Computed values

rhombohedral SnGeSSe (No. 160) was studied in PET-OMAD-S (machine-learned potential), where its energy of formation equals -0.35 eV/atom.
monoclinic Cd₄TeSeS₂ (No. 8) was studied in r²SCAN, where its energy of formation equals -0.70 eV/atom.
ZrZnP (P-62m) (+1.2% uniaxial strain along [0001]) was studied in PBE, where its mean transverse strain equals -0.405 %.
monoclinic HfSi₂N₄ (No. 9) was studied in PBE, where its calculated smallest direct gap equals 2.053 eV.
ErSi2 (P6/mmm) (+2% uniaxial strain along [0001], other dimensions held) was studied in PBEsol (remark: doubtful: the cells may be in different spin or electronic states, so their differences needn't come from the stated change), where its net moment equals 0.74 μB/atom.
Ag3Cu3Sn2 (Pm) was studied in r²SCAN, where its density of states within about 0.2 eV of the Fermi level equals 0.230 states/eV per atom.
Within MACE-MPA-0 (machine-learned potential), tetragonal Ga₇AlAs₈ (No. 115) is found to have a volume of 23.6 Å³/atom.
Within GW (G₀W₀@PBE), cubic Ba₂ZrTiO₆ (No. 225) (+1.5% biaxial strain in the (001) plane, other dimensions held) is found to have a calculated band gap of 3.65 eV. As measured, unstrained Ba2ZrTiO6 (alloy, Pm-3m) has a band gap of 3.3 eV (diffuse reflectance).
Within PBEsol, hexagonal K₁₀N₃I (No. 187) (+2.4% uniaxial strain along [0001]) is found to have an energy relative to the unstrained cell of 1.760 meV/atom and a uniaxial stress, positive in tension of 0.579 GPa.
Within LDA, tetragonal MnFe₂Ni₃ (No. 123) (+1.6% biaxial strain in the (001) plane, other dimensions held) is found to have a mean distance to the nearest neighbour of 2.430 Å, a shortest distance from Fe to its first shell of neighbours of 2.430 Å and a longest distance from Fe to its first shell of neighbours of 2.495 Å.
Within EAM (force field), 4H-Ag (No. 194) (started as P63/mmc) is found to have a volume of 17.2 Å³/atom. As measured, it has a volume of 18.04 Å³/atom (diffraction).
Within PBEsol, chalcopyrite MgSiN₂ (No. 122) (-0.5% uniaxial strain along [001]) is found to have a mean electron mass of 0.42 m_e.